{"compound": "Ti3NiS6", "space_group": "R-3", "system": "+1.6% biaxial strain in the (0001) plane", "method": "AM05", "electronic density of states near the Fermi level (within about 0.2 eV) [states/eV per atom]": 0.359, "total energy per atom referenced to zero strain [meV/atom]": 4.703, "mean in-plane normal stress in the tension-positive convention [GPa]": 2.697}
{"compound": "CaCu2Al intermetallic", "space_group": "No. 166", "method": "SevenNet-l3i5 (machine-learned potential)", "polycrystalline shear modulus in the Voigt-Reuss-Hill approximation [GPa]": 26.88, "aggregate Young's modulus Y (VRH) [GPa]": 69.70, "elastic stiffness coefficient c11 [GPa]": 127.5, "elastic stiffness coefficient c12 [GPa]": 54.17, "elastic stiffness coefficient c13 [GPa]": 25.95, "elastic stiffness coefficient c33 [GPa]": 74.88}
{"compound": "AlYMg2", "space_group": "Fm-3m", "method": "PBEsol", "bulk elastic modulus [GPa]": 51}
{"compound": "ZrTaCSn", "space_group": "P3m1", "system": "P3m1 order with 33% unlike pairs", "method": "BLYP", "remark": "doubtful: it includes the strain energy of another functional's geometry", "configurational energy (P-3m1 ordering taken as zero) [meV/atom]": 9.202}
{"compound": "C4H6O2S2", "space_group": "No. 2", "system": "external pressure of 6 GPa", "method": "HSE06+D3", "atomic volume [Å³/atom]": 9, "lab value": "C4H6O2S2 (P-1) at ambient pressure: volume = 10.92 Å³/atom (153 K, diffraction)"}
{"compound": "delafossite O2PdRh", "system": "under uniaxial strain of -2.4% in the [0001] direction, other dimensions fixed", "method": "HSE06", "electronic density of states near the Fermi level (within about 0.2 eV) [states/eV per atom]": 0.086}
{"compound": "gray As", "space_group": "R-3m", "system": "-2.4% biaxial strain in the (0001) plane", "method": "LDA", "remark": "doubtful: it relaxed to a cell whose proportions differ from the given one's by over 8%; without LO-TO splitting", "highest phonon wavenumber at q = 0 (without LO–TO splitting) [cm^-1]": 239, "lab value": "unstrained As (A7, R-3m): highest zone-centre phonon = 257 cm⁻¹ (A1g mode, approximate, Raman spectroscopy)"}
{"compound": "In2CaGe", "space_group": "Fm-3m", "system": "on the lattice of Li2CaGe", "method": "HSE06", "electronic density of states near the Fermi level (within about 0.2 eV) [states/eV per atom]": 0.353, "average band velocity magnitude at E_F [10⁵ m/s]": 10.58, "elastic stiffness coefficient c11 [GPa]": 110.0, "elastic stiffness coefficient c12 [GPa]": 180.2, "elastic stiffness coefficient c44 [GPa]": 57.91}
{"compound": "In4Sb2Se9", "space_group": "No. 8", "system": "at the lattice parameters of Bi4Sb2Se9", "method": "MS-PBEl", "calculated lowest direct bandgap [eV]": 0.700}
{"compound": "ordered Ga0.8Al0.2As", "space_group": "No. 82", "system": "biaxial ε_∥ = +1.5%, (001) plane", "method": "LDA", "calculated band gap [eV]": 0.6, "lab value": "Ga0.8Al0.2As (alloy, F-43m): band gap = 1.76 eV (film, low temperature, -400 mV bias, photocurrent onset)"}
{"compound": "Ti8W intermetallic", "space_group": "No. 139", "method": "HSE06", "ΔH_f [eV/atom]": 0.2}
{"compound": "Gd3Pd6In2Sn3 intermetallic", "space_group": "No. 59", "method": "PBE+U", "ΔH_f [eV/atom]": -0.7}
{"compound": "wolframite-type InO4V", "space_group": "No. 13", "method": "r2SCAN", "remark": "doubtful", "electron effective mass m* [m0]": 2.84}
{"compound": "AsBa3Br2Cl", "space_group": "No. 123", "method": "PBEsol", "calculated lowest direct bandgap [eV]": 0.737}
{"compound": "BaPdZn3 intermetallic", "space_group": "No. 221", "method": "PBEsol", "atomic volume [Å³/atom]": 23}
{"compound": "N", "space_group": "C2221", "system": "at 0.5 GPa", "method": "rev-vdW-DF2", "atomic volume [Å³/atom]": 19}